Sr6SiGeO2 (Pmma)
functional: HSE03
computed band gap: 0.53 eV

MgZn5O6 (P3m1), biaxial ε∥ = +3%, (10-10) plane
functional: HSE06@PBE
computed band gap: 2.61 eV

ordered Mg0.5Cd0.5Cl2, two-dimensional crystal
functional: HSE06@PBE
computed band gap: 5.74 eV

ordered Cd0.5Hg0.5Br2, two-dimensional crystal
functional: HSE06@PBE
computed band gap: 3.42 eV

HfSiO4 (Cmmm), [010]–[100] shear strain: +1.5%
functional: GW (G0W0 from PBE)
computed band gap: 3.85 eV
experimental value: unstrained HfSiO4 (amorphous): band gap 6.0 eV

ordered Hf0.5Zr0.5O2 (Pmmn), biaxial ε∥ = +1.6%, (001) plane
functional: GW (G0W0 from PBE)
computed band gap: 5.43 eV

Au2CuInSn4 (P2/m), +2.25% [100] uniaxial strain
functional: r2SCAN+D3(BJ)
computed band gap: 0.00 eV

Pb2TiSnO6 (Pmm2)
functional: DFT-r2SCAN
computed band gap: 2.70 eV

SrSnP (P4/nmm)
functional: SCAN
computed band gap: 0.00 eV
experimental value: band gap 0 eV (a metal, no gap)

wurtzite InP (P6_3mc)
functional: DFT-PBEsol
computed band gap: 0.63 eV
experimental value: InP (P63mc): band gap 1.42 eV (nanostructure, 300 K, photoluminescence)

PbSi9 (I-4)
functional: AM05
computed band gap: 0.43 eV

wurtzite BN
functional: DFT-PBE
computed band gap: 5.20 eV
experimental value: BN (phase not stated): band gap 6.4 eV (300 K, indirect)